{"compound": "CaMn2O4", "space_group": "Pbcm, No. 57", "method": "DFT-r2SCAN", "formation energy from the elements [eV atom⁻¹]": -2.5}
{"compound": "matlockite-type BaClF", "space_group": "P4/nmm", "method": "HSE06+D3", "formation energy from the elements [eV atom⁻¹]": -3.6}
{"compound": "potassium fluoride", "space_group": "Fm-3m, No. 225", "method": "r²SCAN+rVV10", "formation energy from the elements [eV atom⁻¹]": -3.0, "experiment": "formation enthalpy -2.94 eV/atom (298.15 K, National Bureau of Standards evaluated thermochemical data)"}
{"compound": "OsTe2", "space_group": "Pa-3", "method": "r²SCAN0", "formation energy from the elements [eV atom⁻¹]": -0.3}
{"compound": "barium zinc fluoride", "space_group": "Cmc21, No. 36", "method": "HSEsol", "formation energy from the elements [eV atom⁻¹]": -3.3}
{"compound": "antimony pentoxide", "space_group": "C2/c, No. 15", "method": "r²SCAN+D4", "formation energy from the elements [eV atom⁻¹]": -1.5, "experiment": "formation enthalpy -971.9 kJ/mol (298 K)"}
{"compound": "Hg3AsS4Br", "space_group": "P63mc, No. 186", "method": "r²SCANh", "formation energy from the elements [eV atom⁻¹]": -0.3}
{"compound": "La4Cu6MnS10", "space_group": "P-1, No. 2", "method": "r²SCAN+rVV10", "formation energy from the elements [eV atom⁻¹]": -1.4}
{"compound": "Tl2Ba2CaCu2O8", "space_group": "I4/mmm", "method": "optB88-vdW", "formation energy from the elements [eV atom⁻¹]": -1.8}
{"compound": "Yb2Ni12P7", "space_group": "P-6, No. 174", "method": "DFT-PBEsol", "formation energy from the elements [eV atom⁻¹]": -0.8}
{"compound": "C15 ScCo2", "method": "optB88-vdW", "formation energy from the elements [eV atom⁻¹]": -0.4, "experiment": "formation enthalpy -97.5 kJ/mol (give or take 0.022, by direct synthesis calorimetry)"}
{"compound": "hexagonal Laves phase zirconium dialuminide", "method": "SCAN", "formation energy from the elements [eV atom⁻¹]": -0.6, "experiment": "formation enthalpy -147 kJ/mol (give or take 0.024, at 298 K, from a review of thermodynamic studies)"}
{"compound": "Re4Si7", "space_group": "Cm, No. 8", "method": "HSE06+D3", "formation energy from the elements [eV atom⁻¹]": -0.7}
{"compound": "SnP2S6", "space_group": "R3", "method": "SCAN", "formation energy from the elements [eV atom⁻¹]": -0.4}
{"compound": "α-tin selenide", "space_group": "Pnma, No. 62", "method": "r²SCAN+rVV10", "formation energy from the elements [eV atom⁻¹]": -0.5, "experiment": "formation enthalpy -21.7 kcal/mol (298 K, hot-zone calorimetry)"}
{"compound": "Re2P", "space_group": "Pnma, No. 62", "method": "HSE06, corrected for spin-orbit coupling", "formation energy from the elements [eV atom⁻¹]": -0.4}
{"compound": "ErAu", "space_group": "Pm-3m, No. 221", "method": "DFT (LDA)", "formation energy from the elements [eV atom⁻¹]": -0.9}
{"compound": "LiGaS2", "space_group": "Pna21", "method": "r²SCAN+rVV10", "formation energy from the elements [eV atom⁻¹]": -1.2}
{"compound": "antifluorite lithium selenide", "method": "r²SCAN+D4", "formation energy from the elements [eV atom⁻¹]": -1.4, "experiment": "formation enthalpy -434.1 kJ/mol (298.15 K)"}
{"compound": "TbVO4", "space_group": "I41/amd", "method": "PBE+D3", "formation energy from the elements [eV atom⁻¹]": -3.1}
{"compound": "orthorhombic LaInO3", "space_group": "Pnma", "method": "DFT-PBEsol", "formation energy from the elements [eV atom⁻¹]": -2.6}
{"compound": "spinel trinickel tetrasulfide", "method": "DFT-PBEsol", "formation energy from the elements [eV atom⁻¹]": -0.5, "experiment": "formation enthalpy -301.11 kJ/mol (298 K)"}
{"compound": "Heusler Rh2MnGe", "method": "DFT-r2SCAN", "formation energy from the elements [eV atom⁻¹]": -0.6}
{"compound": "K4Nb2S11", "space_group": "Pca21, No. 29", "method": "B3LYP", "formation energy from the elements [eV atom⁻¹]": -1.1}
{"compound": "K2Au2SnS4", "space_group": "P-1, No. 2", "method": "DFT-HSE06", "remark": "it relaxed far from the starting structure", "formation energy from the elements [eV atom⁻¹]": -0.8}
{"compound": "2-manganese tetraphosphide", "space_group": "P-1, No. 2", "method": "DFT-r2SCAN", "formation energy from the elements [eV atom⁻¹]": -0.3}
{"compound": "AgPd(IO3)3", "space_group": "P-1, No. 2", "method": "LAK", "formation energy from the elements [eV atom⁻¹]": -0.4}
{"compound": "trigonal lithium hexafluorozirconate", "method": "vdW-DF2", "formation energy from the elements [eV atom⁻¹]": -3.7}
{"compound": "EuSe2", "space_group": "I4/mcm", "method": "r²SCAN+rVV10", "formation energy from the elements [eV atom⁻¹]": -1.6}
{"compound": "karrooite (magnesium dititanate)", "space_group": "Cmcm, No. 63", "system": "on the r2SCAN structure", "method": "RPA", "remark": "from hcp Ti", "formation energy from the elements [eV atom⁻¹]": -3.2, "experiment": "formation enthalpy -2508 kJ/mol, or -3.249 eV/atom (powder, 298 K, quoted from thermochemical tables)"}
{"compound": "ZrIrSn", "space_group": "P-62c, No. 190", "method": "DFT-r2SCAN", "formation energy from the elements [eV atom⁻¹]": -0.8}
{"compound": "K2Si4O9", "space_group": "P63/m", "method": "B3LYP", "formation energy from the elements [eV atom⁻¹]": -2.8, "experiment": "K2Si4O9 (β): formation enthalpy -4330.4 kJ/mol, or -2.9921 eV/atom (298 K)"}